* PtAl₄Si (R-3m, No. 166): OFR2 volume per atom 17.4 A^3/atom
* AcLaTl₂SeS₃ (Pm, No. 6): SG4 volume per atom 29.6 A^3/atom
* Pd₇Ga (Fm-3m, No. 225): MACE-MPA-0 (machine-learned potential) volume per atom 15.4 A^3/atom
* BaPbSSe (R3m, No. 160): r2SCAN meta-GGA volume per atom 31.4 A^3/atom
* Er₃Sb₂Te (P-3m1, No. 164): DFT (PBEsol) volume per atom 29.2 A^3/atom
* ceria (CeO₂) (Fm-3m, No. 225), (001)-plane biaxial strain: -1.6%: r2SCAN meta-GGA volume per atom 13.1 A^3/atom; vs expt.: unstrained CeO2 (Fm-3m): volume = 13.19 Å³/atom (295 K, diffraction)
* Fe₅NiGa₂ (I4/mmm, No. 139), (100)-plane biaxial strain: -1%: r2SCAN meta-GGA volume per atom 11.8 A^3/atom
* Sc₄Sb₃Se (Pmm2, No. 25): SevenNet-l3i5 (machine-learned potential) volume per atom 24.7 A^3/atom
* TiNi5 (Cmmm): DFT-LDA volume per atom 10.6 A^3/atom
* Zr₂TiSb (P4/mmm, No. 123): r2SCAN meta-GGA volume per atom 20.5 A^3/atom
* Mg₂Au₃Sb (P-3m1, No. 164): r²SCAN+SOC volume per atom 19.3 A^3/atom
* PtN2 (Pa-3): r2SCAN meta-GGA volume per atom 9.3 A^3/atom
* Cd₂Hg₂ZnTe₅ (R3m, No. 160): DFT (PBEsol) volume per atom 33.0 A^3/atom
* BeHg₃TeS₃ (R3m, No. 160), -2.4% axial strain in the [1-100] direction: HSE06 hybrid DFT volume per atom 24.5 A^3/atom
* KLiBe₂P₂ (P-3m1, No. 164): PET-OMAD-S+D3(BJ) (machine-learned potential) volume per atom 15.7 A^3/atom
* CrBiO₄ (C2/c, No. 15): PET-OMat-S (machine-learned potential) volume per atom 13.1 A^3/atom